## Ru7Co (P-6m2), (11-20) surface, 6.7 Å film
DFT-LDA results
density of electronic states g(E) within roughly 0.2 eV on either side of the Fermi level: 1.450 states/eV per atom
spin polarization P close to the Fermi level: -6.17 %
maximum local spin moment: 1.429 Bohr magnetons

## orthorhombic InPd4Sb3 (Imm2)
r²SCAN results
bulk modulus K: 116 GPa

## tetragonal Al2Ru (I4/mmm), point defect Pd_Ru, 1 of 16 replaced
HISS+SOC results
theoretical max. energy gap near EF: 0.572 eV
theoretical highest occupied to lowest unoccupied eigenvalue gap: 0.572 eV
lab value: undoped Al2Ru (Fddd): band gap 0.3 eV (polycrystal, 95% dense, Arrhenius fit of resistivity above 500 K)

## La2Pd2Pt2AgGa3 (I212121)
HISS results
theoretical energy gap: 0.0 eV

## ilmenite-type O3SnTi, freestanding sheet, 1-layer slab
r²SCAN+rVV10 results
CBM depth below vacuum: 3.3 eV

## orthorhombic AsLa2Pt (Cmcm), (110) surface, 8.1 Å slab
GGA-PBEsol results
γ_surf: 1.1 J/m^2

## tetragonal CePd2Si2 (I4/mmm), (100) surface, 4.1 Å slab
PBEsol+SOC results
magnetization M: 0.1 μB/atom

## tetragonal GeN4SnZn2 (I-4), point defect Sb_Ge, 1 of 5 replaced
r²SCAN results
a-axis lattice constant: 4.680 Å
unit cell dimension c: 9.278 Å
doped-site bond distance d_avg, averaged over the 4 nearest neighbours: 2.021 Å
ΔV/V (per-atom volumes): 2.334 %